Simulation summary

formula, symmetry, functional, remark, E_f [eV/atom], measured
ordered Si0.5Ge0.5, "P63/mmc, No. 194", DFT-PBE, -, 0.35, -
ordered W0.5Mo0.5S1.75Se0.25, "Cm, No. 8", MACE-MPA-0+D3(BJ) (machine-learned potential), -, -0.93, -
PbTe, "P63/mmc, No. 194", r2SCAN+rVV10, -, -0.46, "PbTe (Fm-3m): formation enthalpy -16.4 kcal/mol, or -0.356 eV/atom (298 K)"
TaW5Mo2, Pm, DFT-PBEsol, -, -0.05, -
ordered Ga0.5Al1.5BN3, "Cm, No. 8", rev-vdW-DF2, -, -0.92, -
CoNi, "Fd-3m, No. 227", DFT (LDA), doubtful: it includes the strain energy of another functional's geometry, 0.01, -
Cu2Cd2N, "P4/mmm, No. 123", DFT-PBE, -, 0.38, -
Li2KInF6, Fm-3m, PET-MAD-S 1.6 (machine-learned potential), -, -2.58, -
Ag2CuAl, "Pmm2, No. 25", DFT-r2SCAN, -, -0.02, -
ErCo2Pb7, "I4/mmm, No. 139", DFT-PBE, -, 0.13, -
Ba3WS6, "Fm-3m, No. 225", DFT-r2SCAN, -, -1.48, -
ZrPd3Si2Ge2, "Pm, No. 6", DFT-r2SCAN, -, -0.38, -
TiMo2, "I4/mmm, No. 139", DFT-PBE, -, -0.15, -
cubic BaTiO3, "Pm-3m, No. 221", DFT-PBE, doubtful: it includes the strain energy of another functional's geometry, -3.04, BaTiO3 (P4mm): formation enthalpy -1659.8 kJ/mol (298 K)
CoPdGeSi, "Pmn21, No. 31", DFT-r2SCAN, doubtful: it includes the strain energy of another functional's geometry, -0.31, -
ordered Sc0.5In0.5N, "P4/mmm, No. 123", DFT-r2SCAN, -, -1.03, -
ordered MnSe0.5Te0.5, "C222, No. 21", DFT-PBE, doubtful: it includes the strain energy of another functional's geometry, -0.25, -
Ba2TiMoO6, "Fm-3m, No. 225", rSCAN, doubtful: it includes the strain energy of another functional's geometry, -3.02, -
LaTi2RuO6, "Cm, No. 8", DFT-PBE, doubtful: it includes the strain energy of another functional's geometry, -2.51, -
Mg3Cu3P4, P-43m, PET-OMAD-S (machine-learned potential), -, -0.19, -
Sr2HfNbO6, P4/mmm, DFT-PBEsol, -, -3.16, -
ordered In0.75Ga0.25Te, "Cm, No. 8", PBE+D3(BJ), -, -0.26, -
YAl2, Fd-3m, PET-OMAD-S (machine-learned potential), -, -0.55, "formation enthalpy -160 kJ/mol, or -0.554 eV per atom (give or take 0.026, at 298 K, by high-temperature Calvet calorimetry)"
NbW2Ge6, C222, PET-MAD-S 1.6 (machine-learned potential), -, 0.00, -